DFT results

We ran r2SCAN+rVV10 on monoclinic Tl2Te3 (C2/c, no. 15) and found that its ΔH_f is -0.22 eV atom⁻¹. Experiment gives it a formation enthalpy of -90.2 kJ/mol (at 298 K, by electromotive force measurements).
We ran r2SCAN meta-GGA on tetragonal Mo54C (P-4m2, no. 115) (spin-unpolarized) and found that its volume is 15.5 Å³ per atom.
We ran r2SCAN meta-GGA on the (-111) triclinic Pt13B2 surface (P-1, no. 2) and found that its surface energy is 1.65 J/m2.
When rhombohedral LuScN2 (R-3m, no. 166) is calculated with HSE06 hybrid DFT, the calculated smallest valence-to-conduction band separation at the same k-point is 1.73 eV.
We ran r2SCAN+U on monoclinic Ca3HfV12O32 (C2/m, no. 12) and found that its ΔH_f is -2.66 eV atom⁻¹.
We ran HSE06 hybrid DFT on tetragonal Hg2GeSiP4 (I-4, no. 82) and found that its calculated band gap is 1.50 eV.
When hexagonal Lu5Pb3 (P6_3/mcm, no. 193) is calculated with r2SCAN meta-GGA, the density is 11.49 g/cm3, the ΔE vs. competing phases is -73 meV atom⁻¹, the atomisation energy per atom is 4.35 eV atom⁻¹ and the density of states at the Fermi level is 0.49 per eV per atom.
We ran r2SCAN+rVV10 on Mg2In2S5 (P-3m1) (element: S) and found that its surface sulfur vacancy formation energy is 2.64 eV.
We ran r2SCAN meta-GGA on monoclinic Y5Ta2O12 (C2/m, no. 12) and found that its total magnetic moment per atom is 0.00 μB per atom.
When the (10-11) rhombohedral Sr2Rh3Ge surface (R-3m, no. 166) is calculated with r2SCAN meta-GGA, the work function is 2.50 eV.
When rhombohedral Ca3ZnMnO6 (R-3c, no. 167) is calculated with r2SCAN+rVV10, the density is 4.46 g/cm3, the ΔE vs. competing phases is -6 meV atom⁻¹ and the atomisation energy per atom is 5.36 eV atom⁻¹.
We ran r2SCAN meta-GGA on trigonal BaSb2O6 (P-31m, no. 162) and found that its bulk elastic modulus is 96 GPa.
When the H_i defect in orthorhombic Cs2LiAsO4 (Cmc2_1, no. 36) is calculated with derived from HSE06, and from the study of a defect (r2SCAN, against HSE06's band edges), the ΔE_f(H⁺) for E_F at the donor level of hydrogen is 2.04 eV.
When cubic Ga3AlSb4 (P-43m, no. 215) is calculated with HSE06+D3, the total magnetic moment per atom is 0.00 μB per atom.
We ran r2SCAN meta-GGA on orthorhombic SrZrSe3 (Pnma, no. 62) and found that its volume is 26.2 Å³ per atom.
We ran r2SCAN meta-GGA on cubic Ru16Si15Te (Fm-3m, no. 225) and found that its density is 8.83 g/cm3, its atomisation energy per atom is 5.93 eV atom⁻¹ and its density of states at the Fermi level is 0.162 per eV per atom.
We ran the study of doping limits (r2SCAN+rVV10, against HSE06's band edges) on orthorhombic Sb2Se3 (Pnma, no. 62) and found that its VBM-referenced Fermi energy at the hole-doping limit is 0.09 eV, its upper limit of the Fermi level under n-type doping, measured down from the CBM is 0.33 eV and its higher of the two doping limits, each measured into the gap from its band edge is 0.33 eV.
We ran r2SCAN meta-GGA on the (10-12) trigonal Zr6N surface (P-3m1, no. 164) and found that its surface energy is 1.91 J/m2.
We ran HSE06 hybrid DFT on tetragonal Al2TeSe2 (I4_1md, no. 109) and found that its calculated band gap is 3.29 eV.
When rhombohedral ZnScGaO4 (R3m, no. 160) is calculated with r2SCAN+rVV10, the volume is 11.2 Å³ per atom.
We ran r2SCAN meta-GGA on the (210) surface of PdGa (P213) (remark: on (210), next to Pd) and found that its DFT-r2SCAN reaction barrier for H2S dissociation from the adsorbed molecular precursor is 0.50 eV, its DFT-r2SCAN transition-state energy for bond cleavage in H2S is -0.027 eV and its dissociative chemisorption energy of H2S with fragments on neighbouring sites at the r²SCAN level is -0.71 eV.
We ran r2SCAN meta-GGA on the (100) surface of BaAs2P (C2/m) and found that its work function is 4.19 eV.
When Lu7Y8InO16(O2)8 (Cm) is calculated with HSE06 hybrid DFT, the calculated band gap is 5.31 eV.
We ran HSE06 with spin-orbit coupling where it matters, over all directions on triclinic Ba4Pt3O9 (P1, no. 1) and found that its CBM effective mass is 4.43 m0.